zinc aluminum zirconium nitride Zn3Al2Zr3N8 in Cm, S_N center (site 5 of 6), 1 of 16 replaced
functional: HSE06
calculated widest gap near the Fermi level: 2.375 eV
calculated gap between filled and empty levels: 0.000 eV

LiYB4H16 in P-42m
functional: r2SCAN+D3(BJ)
calculated widest gap near the Fermi level: 6.054 eV
calculated gap between filled and empty levels: 6.054 eV

TaCl4 in C2/m
functional: PBEsol
remark: doubtful
calculated widest gap near the Fermi level: 1.099 eV

geikielite (magnesium titanium trioxide), Cd_Ti center, 12.5% Cd substitution
functional: HSE06
calculated widest gap near the Fermi level: 3.356 eV
calculated gap between filled and empty levels: 1.701 eV
net spin moment of the cell: 2 μB
largest spin moment on one atom: 0.457 μB
experimental value: undoped MgTiO3 (R-3): band gap = 3.7 eV (298 K)

In3PAs2 in Pm
functional: HSE06
calculated widest gap near the Fermi level: 0.684 eV
calculated gap between filled and empty levels: 0.684 eV
experimental value: In3PAs2 (alloy, F-43m): band gap = 0.7 eV (0 K, transmission edge and photoluminescence)

SrWO4 in C2/c
functional: HSE06
remark: doubtful: the cell isn't fully relaxed
calculated widest gap near the Fermi level: 6.168 eV
calculated gap between filled and empty levels: 6.168 eV

scandium gallium aluminum nitride ScGa3Al3N7 in R3m
functional: HSE06
calculated widest gap near the Fermi level: 2.618 eV
calculated gap between filled and empty levels: 2.618 eV

lanthanum copper cadmium arsenide LaCuCdAs2 in P3m1, Cd_Cu[0] center, 45-atom supercell
functional: HSE06
calculated widest gap near the Fermi level: 0.506 eV
calculated gap between filled and empty levels: 0.000 eV

indium aluminum tin antimonide In2Al6SnSb7 in C2, dopants on nearby sites
functional: HSE06
calculated widest gap near the Fermi level: 1.064 eV
calculated gap between filled and empty levels: 0.000 eV

In2Ga2PAs3 in Pm, V_In[0] center (next to 3 As and 1 P), 32-atom supercell
functional: DD-r2SCANH
calculated widest gap near the Fermi level: 0.513 eV
calculated gap between filled and empty levels: 0.000 eV

BeCdGe2P4 in I-4, Cu_Cd center, 1 of 5 replaced
functional: HSE06
calculated widest gap near the Fermi level: 1.592 eV
calculated gap between filled and empty levels: 0.000 eV

calcium cadmium iodide CaCdI4 in C2/m, Se_I center (next to 1 Ca and 2 Cd), 1 of 24 replaced
functional: HSE06+D3(BJ)
calculated widest gap near the Fermi level: 1.836 eV
calculated gap between filled and empty levels: 1.368 eV
net spin moment of the cell: 1 μB
largest spin moment on one atom: 0.478 μB

InAl3AsSb3 in P1, S substituting for As, 1 in 4
functional: HSE06
calculated widest gap near the Fermi level: 0.680 eV
calculated gap between filled and empty levels: 0.000 eV

Sn3Ge4Te7 in Cm
functional: TASK
calculated widest gap near the Fermi level: 0.465 eV
calculated gap between filled and empty levels: 0.465 eV

BaRhSbO6 in P312, S_O center, 5.56% S substitution
functional: PBEsol
calculated widest gap near the Fermi level: 1.465 eV
calculated gap between filled and empty levels: 0.000 eV

Cd2Zn2Se3Te in R3m, In_Cd center (site 1 of 2), 1 of 8 replaced
functional: BEEF-vdW
calculated widest gap near the Fermi level: 0.269 eV
calculated gap between filled and empty levels: 0.000 eV

hexagonal mercury monoxide, Co_Hg center, 1 of 12 replaced
functional: PBE0
remark: doubtful
calculated widest gap near the Fermi level: 2.208 eV
experimental value: undoped HgO (montroydite, Pnma): band gap = 1.9 eV

InAl2P2Sb in Cm, N_P center (next to 3 Al and 1 In), 1 of 12 replaced
functional: r2SCAN
calculated widest gap near the Fermi level: 0.743 eV
calculated gap between filled and empty levels: 0.743 eV

gallium aluminum phosphide Ga4AlP5 in R3m, V_Ga[0] center (site 1 of 4), 40-atom supercell
functional: LDA
calculated widest gap near the Fermi level: 1.028 eV
calculated gap between filled and empty levels: 0.000 eV

indium gallium aluminum antimonide InGa3AlSb5 in P1
functional: r2SCAN
calculated widest gap near the Fermi level: 0.609 eV
calculated gap between filled and empty levels: 0.609 eV

magnesium lanthanum manganese oxide MgLa2MnO6 in R-3
functional: HSE06
calculated widest gap near the Fermi level: 3.912 eV
calculated gap between filled and empty levels: 3.912 eV
largest spin moment on one atom: 2.718 μB

La2CuSbS5 in Ima2
functional: PBEsol
remark: doubtful: it relaxed to a cell whose proportions differ from the given one's by over 8%
calculated widest gap near the Fermi level: 1.351 eV
calculated gap between filled and empty levels: 1.351 eV
experimental value: band gap = 2.06 eV

K4NaAt5 in R-3m
functional: MS0
calculated widest gap near the Fermi level: 3.467 eV
calculated gap between filled and empty levels: 3.467 eV

Cd4Zn4S5Te3 in P3m1, Cl substituting for S (site 5 of 5), 1 in 15
functional: HSE06
calculated widest gap near the Fermi level: 0.265 eV
calculated gap between filled and empty levels: 0.000 eV

IrAs3 in Im-3, P substituting for As, 1 in 24
functional: optB88-vdW
calculated widest gap near the Fermi level: 0.203 eV
calculated gap between filled and empty levels: 0.203 eV

Mg2TiSiN4 in Pmn21, As_N center (site 1 of 3), 1 of 16 replaced
functional: DD-RSH-CAM
calculated widest gap near the Fermi level: 2.956 eV
calculated gap between filled and empty levels: 2.956 eV

MgZnS2 in P-4m2, neutral He interstitial, under +1.5% of biaxial strain in the (001) plane, 32-atom cell
functional: evGW@r2SCAN
calculated widest gap near the Fermi level: 4.644 eV
calculated gap between filled and empty levels: 4.644 eV

Cd6S2SeTe3 in P3m1, Se_Te[0] center (site 2 of 3), 36-atom supercell
functional: mTASK
calculated widest gap near the Fermi level: 1.545 eV
calculated gap between filled and empty levels: 1.545 eV

sodium lithium actinium phosphide NaLi2AcP2 in P-3m1, H_i[0] center, 54-atom supercell
functional: r2SCAN
remark: doubtful: the moment doesn't fit the electron count, so bands are partly filled on this k-mesh
calculated widest gap near the Fermi level: 1.222 eV
calculated gap between filled and empty levels: 0.000 eV

chalcopyrite silver thioaluminate, Ir_Ag center, 1 of 10 replaced
functional: HSE06
calculated widest gap near the Fermi level: 1.742 eV
calculated gap between filled and empty levels: 1.742 eV
experimental value: undoped AgAlS2 (I-42d): band gap = 3.13 eV (single crystal, room-temperature gap)

TiSi3O8 in P3, B_Si center (site 2 of 3), 1 of 9 replaced
functional: PBEsol
calculated widest gap near the Fermi level: 3.881 eV
calculated gap between filled and empty levels: 0.000 eV

Cu2CdSnSSe3 in Cm, Te substituting for Se (site 2 of 2), 1 in 12
functional: r2SCAN0
remark: doubtful
calculated widest gap near the Fermi level: 1.706 eV